First-principles data

Ba$_3$Ca$_2$Bi$_2$O$_2$ (#115) (on the lattice of Sr3Ca2Bi2O2) was studied in HSE06, where its theoretical electronic band gap equals 0.83 eV.
YZrAs (#129) was studied in HSE06, where its ΔE$_f$ equals -1.15 eV atom⁻¹.
NbTi$_2$RuN$_4$ (#156) was studied in PET-MAD-S 1.6 (machine-learned potential) (remark: without LO-TO splitting), where its highest Γ-point phonon frequency equals 667 cm⁻¹.
Within r2SCAN+SOC, CaIn2PbBr6 (R3) (+3% uniaxial strain along [0001]) is found to have a volume of 37.3 Å³/atom.
Within vdW-DF2, InAl$_4$N$_3$As$_2$ (#160) is found to have a ΔE$_f$ of -0.58 eV atom⁻¹.
Within r2SCAN, Fe3TiSi2 (P-3m1) is found to have a bulk modulus K of 257 GPa.
Within TASK, Na$_2$OsZnC$_6$N$_6$ (#225) is found to have a directionally averaged hole effective mass (harmonic mean) of 1.658 m_e and a median energy of optical transitions of 8.748 eV.
Ga$_7$P$_3$AsSb$_3$ (#160) was studied in PBEsol, where its volume equals 24.0 Å³/atom.
ScSe (#194) was studied in r2SCAN, where its electrical resistivity at 300 K equals 65.0 uOhm cm.
NbWMo$_2$ (#44) was studied in HSE06, where its theoretical electronic band gap equals 0.00 eV.
Zn$_5$SSe$_4$ (#160) (+1.2% biaxial strain in the (11-20) plane) was studied in r2SCAN, where its lowest zone-center optical phonon frequency (negative if imaginary) equals 39.30 cm⁻¹.
Within HSE06, Ta$_2$Nb$_2$CN (#156) (-2% biaxial strain in the (11-20) plane) is found to have a theoretical electronic band gap of 0.00 eV.
GeSi$_9$ (#160) was studied in PET-MAD-S 1.6 (machine-learned potential), where its volume equals 20.4 Å³/atom.
Within AM05, Ba$_3$Li$_2$Zn (#123) is found to have a density of electronic states g(E) within roughly 0.2 eV on either side of the Fermi level of 1.026 states/eV per atom.
Within PBEsol, Zn$_5$S$_2$Te$_3$ (#119) is found to have a ΔE$_f$ of -0.52 eV atom⁻¹.
InAl$_3$As$_2$Sb$_2$ (#160) (-1.5% biaxial strain in the (0001) plane) was studied in r2SCAN, where its volume equals 26.9 Å³/atom.
Nb$_3$Ru (#225) (at 5 GPa) was studied in r2SCAN, where its volume equals 16.3 Å³/atom.
Within HSE06, Cd$_2$Hg$_2$ZnSe$_5$ (#8) (+0.75% biaxial strain in the (001) plane) is found to have a theoretical lowest direct band-gap energy E$_{dir}$ of 0.838 eV, an elastic strain energy of 0.628 meV atom⁻¹ and a ⟨σ$_∥$⟩ (tension positive) of 0.479 GPa.
Cd$_2$Mg$_3$ZnSe$_6$ (#1) was studied in r2SCAN, where its static dielectric constant equals 8.1.
Within PET-OMat-S (machine-learned potential), SrTiN$_2$ (#122) is found to have a single-crystal elastic constant C44 of 52.07 GPa, a maximum phonon frequency at Γ (simulation cell) of 793.6 cm⁻¹, a ν (Hill average) of 0.347, a longitudinal sound speed in the polycrystalline material of 5.734 km/s, a v$_t$ (polycrystal) of 2.772 km/s and a θ$_D$ from elastic constants of 367.9 K.
Within mBEEF, CdBeSe$_2$ (#8) is found to have a theoretical lowest direct band-gap energy E$_{dir}$ of 2.231 eV.
Within HISS, Lu2Ge2O7 (C2/m) (on the lattice of Lu2Si2O7) is found to have a theoretical lowest direct band-gap energy E$_{dir}$ of 7.035 eV.
Within r2SCAN, ZnTl$_2$Se$_4$ (#111) is found to have a volume of 28.6 Å³/atom.
Pt4Se3S5 (Pm) was studied in HSE06+D3(BJ) (remark: doubtful: it includes the strain energy of another functional's geometry), where its ΔH$_{mix}$ relative to PtS$_2$ (R-3m) and PtSe$_2$ (R-3m) equals 6.327 meV atom⁻¹.
Within LDA, Ca$_2$MgNAs (#123) (on the lattice of Ca2MgNSb) is found to have a lowest zone-center optical phonon frequency (negative if imaginary) of 47.01 cm⁻¹.
Mg$_4$RhAu (#123) was studied in HSE06, where its theoretical electronic band gap equals 0.00 eV.
1T-TaSe$_2$ (+1.6% uniaxial strain along [11-20], other dimensions held) was studied in rVV10, where its lowest zone-center optical phonon frequency (negative if imaginary) equals 133.9 cm⁻¹.
Within r2SCAN, ScNbS$_4$ (#12) is found to have a lowest zone-center optical phonon frequency (negative if imaginary) of -90.57 cm⁻¹.
Within r2SCAN, beta-Mg$_2$Si (remark: without LO-TO splitting) is found to have a highest Γ-point phonon frequency of 286 cm⁻¹. As measured, it has a highest zone-centre phonon of 267 cm⁻¹ (at 300 K).
Rb$_2$VCl$_3$F (#71) was studied in mBEEF (remark: not the ground state), where its magnetic moment per atom equals 0.43 μB per atom.
Within r2SCAN, Ti$_2$CoAl$_8$ (#123) (on the lattice of Zr2CoAl8) is found to have a theoretical electronic band gap of 0.00 eV.
Within r2SCAN+rVV10, TaMnS4 (P2/m) (remark: doubtful: the cell and its end members may not have kept one structure) is found to have a ΔH$_{mix}$ relative to MnS$_2$ (R-3m) and TaS$_2$ (R-3m) of 7.814 meV atom⁻¹.